First-principles data

PET-OMat-S (machine-learned potential) predicts that ilmenite-type lithium niobate in R-3 has a lowest optical phonon frequency at Γ (imaginary shown as negative) of 158.2 cm⁻¹.
DFT (r2SCAN) gives MgZrIrIn in F-43m (+1.5% biaxial strain in the (001) plane) a lowest optical phonon frequency at Γ (imaginary shown as negative) of 124.6 cm⁻¹.
DFT-PBEsol predicts that LiGaSSe in I212121 has a lowest optical phonon frequency at Γ (imaginary shown as negative) of 83.06 cm⁻¹.
hybrid DFT (HSE06) gives CuVO3 in Cmcm a lowest optical phonon frequency at Γ (imaginary shown as negative) of -72.36 cm⁻¹.
DFT-PBEsol gives magnesium sesquicarbide (Mg2C3) in C2/m ((100)-plane biaxial strain: +3%) a lowest optical phonon frequency at Γ (imaginary shown as negative) of 203.1 cm⁻¹.
DFT-PBEsol predicts that copper molybdate-III (-4.5% biaxial strain parallel to (010), zero out-of-plane strain) (remark: not the ground state; doubtful) has a lowest optical phonon frequency at Γ (imaginary shown as negative) of 120.1 cm⁻¹.
DFT (r2SCAN) gives ordered Si0.5Ge0.125Sn0.375 in Pmm2 ((010)-plane biaxial strain: +0.8%) a lowest optical phonon frequency at Γ (imaginary shown as negative) of 69.50 cm⁻¹.
DFT (r2SCAN) gives TiNbMoPt in F-43m a lowest optical phonon frequency at Γ (imaginary shown as negative) of 148.6 cm⁻¹.
hybrid DFT (HSE06) gives Ga2TeSe in P4mm a lowest optical phonon frequency at Γ (imaginary shown as negative) of 52.07 cm⁻¹.
PET-OMat-S (machine-learned potential) predicts that A15 Zr3Au has a lowest optical phonon frequency at Γ (imaginary shown as negative) of 83.18 cm⁻¹.
hybrid DFT (HSE06) gives NaLiTa2S4 in P-3m1 (-1.5% biaxial strain in the (0001) plane) a lowest optical phonon frequency at Γ (imaginary shown as negative) of 45.43 cm⁻¹.
rVV10 predicts that KrH2 in P42/mnm has a lowest optical phonon frequency at Γ (imaginary shown as negative) of -27.23 cm⁻¹.
HSEsol gives Mg3Ga in Pm-3m a lowest optical phonon frequency at Γ (imaginary shown as negative) of 136.7 cm⁻¹.
In the lab, unstrained Ca2SiO4 (larnite) shows a refractive index of 1.715 (at 589 nm, single tabulated value). DFT-PBEsol gives K2NiF4-type dicalcium silicate in I4/mmm ((100)-plane biaxial strain: +2%) a lowest optical phonon frequency at Γ (imaginary shown as negative) of 181.1 cm⁻¹, a mean clamped-ion dielectric constant of 3.801 and a directionally averaged long-wavelength refractive index of 1.950.
rVV10 gives InGaS2Se in Cmc21 (uniaxial strain ε = -2.25% along [010]) a lowest optical phonon frequency at Γ (imaginary shown as negative) of 38.81 cm⁻¹.
DFT (r2SCAN) predicts that NbCo4Al in F-43m (-1.5% uniaxial strain along [001]) has a lowest optical phonon frequency at Γ (imaginary shown as negative) of 22.58 cm⁻¹.
DFT-PBEsol gives ordered RbMgP0.5Sb0.5 in P4mm a lowest optical phonon frequency at Γ (imaginary shown as negative) of 63.19 cm⁻¹.
In the lab, unstrained ZnSe (F-43m) shows a thermal conductivity of 18 W/(m K) (300 K, CVD material) and a thermal conductivity of 17.31 W/(m K) (295 K, photopyroelectric diffusivity and effusivity). In the lab, unstrained ZnSe (cubic, F-43m) shows a thermal conductivity of 18 W/(m K) (single crystal). DFT-PBEsol predicts that wurtzite zinc selenide in P63mc ((11-20)-plane biaxial strain: +1%) has a lowest optical phonon frequency at Γ (imaginary shown as negative) of 56.33 cm⁻¹, a directionally averaged lattice thermal conductivity κL at 300 K of 15.67 W/m·K, a phonon thermal conductivity perpendicular to the c-axis at 300 K of 15.42 W/m·K, a phonon thermal conductivity along the c-axis at 300 K of 16.18 W/m·K and a mean κ_lat of the monoisotopic crystal at T = 300 K of 16.41 W/m·K.
DFT-PBEsol gives ordered Mg0.5Zn0.5RuGa in P-3m1 a lowest optical phonon frequency at Γ (imaginary shown as negative) of 93.57 cm⁻¹, an ab-plane electron-phonon resistivity at 300 K of 18.77 μΩ cm, a 300 K lattice-scattering resistivity along c of 70.26 μΩ cm, a total EPC strength λ of 0.409 and an electron mean free path at 300 K of 5.905 nm.
In the lab, SnO2 (P42/mnm) shows a refractive index of 2.1. In the lab, SnO2 (rutile, P42/mnm) shows an electronic permittivity of 3.9. DFT (r2SCAN) gives α-PbO2-type tin dioxide in Pbcn a lowest optical phonon frequency at Γ (imaginary shown as negative) of 144.4 cm⁻¹, a mean clamped-ion dielectric constant of 4.210 and a directionally averaged long-wavelength refractive index of 2.052.
hybrid DFT (HSE06) gives ordered AlAs0.2Sb0.8 in R3m a lowest optical phonon frequency at Γ (imaginary shown as negative) of 41.22 cm⁻¹.
SevenNet-l3i5 (machine-learned potential) gives NaK2OCl in P4/mbm a lowest optical phonon frequency at Γ (imaginary shown as negative) of 24.65 cm⁻¹.
HSE12s+SOC gives Li2ZrP2 in P-3m1 a lowest optical phonon frequency at Γ (imaginary shown as negative) of 166.2 cm⁻¹.
PET-OMat-S (machine-learned potential) gives Ti4GaSiN2 in P-6m2 a lowest optical phonon frequency at Γ (imaginary shown as negative) of 106.6 cm⁻¹.
PET-OMat-S (machine-learned potential) gives HfGaAl2 in I4/mmm a lowest optical phonon frequency at Γ (imaginary shown as negative) of 80.23 cm⁻¹.
PET-OMat-S (machine-learned potential) gives Cd3HgS4 in Cmmm (on the lattice of Mg3HgS4) a lowest optical phonon frequency at Γ (imaginary shown as negative) of 40.37 cm⁻¹.
PET-MAD-S 1.6 (machine-learned potential) predicts that IrAgIn2 in Pmmm (remark: doubtful: it relaxed to a cell whose proportions differ from the given one's by over 8%) has a lowest optical phonon frequency at Γ (imaginary shown as negative) of 69.32 cm⁻¹.
DFT (r2SCAN) predicts that LaAu2Ga2 in I4/mmm (remark: doubtful) has a lowest optical phonon frequency at Γ (imaginary shown as negative) of 22.41 cm⁻¹.
rVV10 gives Pt5Se6Te4 in P3m1 (at 2 GPa) a lowest optical phonon frequency at Γ (imaginary shown as negative) of 23.75 cm⁻¹.
SevenNet-l3i5 (machine-learned potential) predicts that V4GaGe in P4/mmm ((001)-plane biaxial strain: -1%) has a lowest optical phonon frequency at Γ (imaginary shown as negative) of 109.5 cm⁻¹.
optB88-vdW gives C15 Laves phase TaV2 a lowest optical phonon frequency at Γ (imaginary shown as negative) of 148.0 cm⁻¹.
rVV10 predicts that Sr2CuZn in R3m has a lowest optical phonon frequency at Γ (imaginary shown as negative) of 68.21 cm⁻¹.